Q: What does PET-OMat-S (machine-learned potential) give for Li2CrF6 (P42/mnm) (remark: without LO-TO splitting)?
A: The highest zone-center phonon frequency is 679 cm-1.

Task: estimate the DFT-LDA result for Co3NiSi8 (R-3m) (-1% isotropic strain within the (0001) plane).
Answer: density of states within about 0.4 eV of the Fermi level 0.255 states/eV per atom, energy relative to the unstrained cell 2.862 meV/atom and mean in-plane stress, positive in tension -3.733 GPa

When AgO4I (I41/a) is measured, the band gap is 1.69 eV (direct).
Q: What does HSE06+D3(BJ) give for AgO4I (I-42m)?
A: The computed band gap is 1.66 eV.

Q: What does MACE-MPA-0 (machine-learned potential) give for GaAl2N3 (P3m1)?
A: The formation energy is -1.15 eV/atom.

Task: estimate the r2SCAN meta-GGA result for AgCuS (Cmcm) (-1.2% [100] uniaxial strain).
Answer: energy relative to the unstrained cell 0.485 meV/atom and uniaxial stress, positive in tension -0.776 GPa

Task: estimate the DFT (PBE) result for Fe3Co (Cmmm) (+1.5% [010] uniaxial strain).
Answer: volume 11.6 Å³/atom

Task: estimate the DFT (PBEsol) result for TaZrTi2Si8 (Amm2).
Answer: formation energy -0.62 eV/atom

Q: What does PW91 give for BeZn5S5Te (P3m1)?
A: The computed smallest direct gap is 1.027 eV.

Q: What does DFT (PBEsol) give for MnGa2O4 (Fd-3m) (+1.5% [110] uniaxial strain) (remark: doubtful)?
A: The hole mass (harmonic mean over directions) is 2.058 m_e.

Task: estimate the RPBE result for Sn2HfS6 (P-3m1) (remark: doubtful).
Answer: hole mass (harmonic mean over directions) 0.866 m_e

Task: estimate the r2SCAN meta-GGA result for Al4PAs3 (R3m).
Answer: hole mass (harmonic mean over directions) 0.304 m_e

Q: What does DFT-LDA give for NbSnS3Se (P3m1)?
A: The volume is 20.3 Å³/atom.

When SiC (F-43m) is measured, the hole mass is 0.45 m_e (3C), the shear modulus is 192 GPa (zinc blende (3C, beta), quoted earlier experiment), the Young's modulus is 448 GPa (3C), the C11 is 395 GPa (3C, single crystal) and the C12 is 142 GPa (cubic).
Q: What does DFT (PBEsol) give for 3C-SiC?
A: The hole mass (harmonic mean over directions) is 0.491 m_e, the shear modulus (Hill average) is 187.1 GPa, the Young's modulus (Hill average) is 437.8 GPa, the elastic constant C11 is 389.1 GPa and the elastic constant C12 is 137.0 GPa.

Q: What does PET-MAD-S 1.6 (machine-learned potential) give for cementite-type Ni3C (+1.2% [001] uniaxial strain)?
A: The energy relative to the unstrained cell is 0.917 meV/atom and the uniaxial stress, positive in tension is 2.679 GPa.

Task: estimate the PET-OMAD-S+D3(BJ) (machine-learned potential) result for CdZnSe2 (R3m) (remark: without LO-TO splitting).
Answer: highest zone-center phonon frequency 222 cm-1

Q: What does rigid-ion Morse (force field) give for ordered Mg0.5Zn0.5O (P4/mmm) (+1.5% isotropic strain within the (001) plane)?
A: The lowest optical phonon at the zone centre (negative if imaginary) is 185.6 cm⁻¹.

Task: estimate the DFT (PBE) result for ordered Sr0.5Ca0.5Al2Si2 (P2/m) (-3% equibiaxial strain in (001), other strain components zero).
Answer: computed band gap 0.00 eV

Q: What does MS2 give for CrZrN2 (P4/mmm)?
A: The net magnetic moment is 0.65 μB/atom.

Task: estimate the PET-MAD-S 1.6 (machine-learned potential) result for Ta2O5 (Cmmm) (-1.5% isotropic strain within the (010) plane).
Answer: energy relative to the unstrained cell 10.05 meV/atom and mean in-plane stress, positive in tension -7.985 GPa

Q: What does PET-OMat-S (machine-learned potential) give for TaWMoP3 (Amm2)?
A: The volume is 15.0 Å³/atom.

Q: What does PBE+D3(BJ) give for Sn3S4Se2 (P-3m1) (P-3m1 order with 33% unlike pairs)?
A: The formation energy is -0.48 eV/atom.

Task: estimate the GFN1-xTB (tight binding) result for zinc-blende GaP (-2% [110] uniaxial strain).
Answer: energy relative to the unstrained cell 2.983 meV/atom and uniaxial stress, positive in tension -2.170 GPa

Q: What does PET-OMAD-S (machine-learned potential) give for PdAuGe2 (Pmn21)?
A: The lowest optical phonon at the zone centre (negative if imaginary) is 52.15 cm⁻¹.

Task: estimate the DFT-LDA result for a 2D sheet of ordered Hf0.5Zr0.5Se2.
Answer: electron affinity 5.36 eV